TaSbO (P21/c) by GGA-PBEsol → density 10.12 g/cm³, mean distance to the nearest neighbour 2.290 Å, lattice constant a 6.402 Å, lattice constant b 5.792 Å, lattice constant c 5.740 Å, β of the conventional cell 100.6 °
InGaNSb (P2221) by GGA-PBE → volume 22.5 Å³ per atom
GaSbSe2Te, isolated sheet, biaxial strain ε_∥ = +1.5% by PET-MAD-S 1.6 (machine-learned potential) → lowest optical phonon at the zone centre (negative if imaginary) -29.05 cm⁻¹
W2S3Se (P3m1), under biaxial strain of -2.4% in the (0001) plane by PBE0@PBE → computed smallest direct gap 3.120 eV
wurtzite MgO (P63mc), -2.4% uniaxial strain along [1-100] by MACE-MPA-0+D3(BJ) (machine-learned potential) → energy relative to the unstrained cell 2.698 meV/atom, uniaxial stress, positive in tension -3.006 GPa
LiIn (Pm-3m) by MACE-MPA-0 (machine-learned potential) → bulk modulus 28 GPa [measured: bulk modulus 46 GPa (β-brass type, high-pressure phase, zero-pressure value from fit)]
MnFeNi2 (Pmm2) by MEAM (force field) → volume 11.6 Å³ per atom
LaAlGe (P-6m2), on the lattice of LaGaGe by PBEsol+SOC (remark: doubtful) → density of states within about 0.2 eV of the Fermi level 0.215 states/eV per atom
GeSi3 (P3m1) by revPBE → lowest optical phonon at the zone centre (negative if imaginary) 88.66 cm⁻¹
stannous telluride (SnTe), isolated sheet by revPBE → lowest optical phonon at the zone centre (negative if imaginary) 42.74 cm⁻¹
WRuN2 (Cc) by GGA-PBE (remark: doubtful: it includes the strain energy of another functional's geometry) → formation energy 0.15 eV per atom
γ′-trinickel aluminide by r²SCAN → density of states within about 0.2 eV of the Fermi level 0.582 states/eV per atom, mean Fermi velocity 3.109 10⁵ m/s, spin polarisation near the Fermi level -63.94 %, largest spin moment on one atom 0.330 μB [measured: ordered moment 0.075 μB (cubic Cu3Au type (L1_2), for Ni, magnetisation)]
half-Heusler HfNiSi by GGA-PBEsol → lattice constant a 5.720 Å, density 9.413 g/cm³, mean distance to the nearest neighbour 2.477 Å
Rb5NaSe3 (P-62m) by vdW-DF-cx → volume 38.5 Å³ per atom
SrCaTa2O6 (I-42m) by MACE-MPA-0 (machine-learned potential) → formation energy -2.99 eV per atom
Co3V4Sn4 (P3m1) by GGA-PBEsol (remark: doubtful) → net magnetic moment 0.16 μB per atom